Calculated properties

[r²SCAN] diamond (carbon): volume per atom = 6 Å³/atom [experimental value: volume 5.67 Å³/atom (303 K, diffraction)]
[r2SCAN+rVV10] bismuth oxysulphide in No. 58: volume per atom = 18 Å³/atom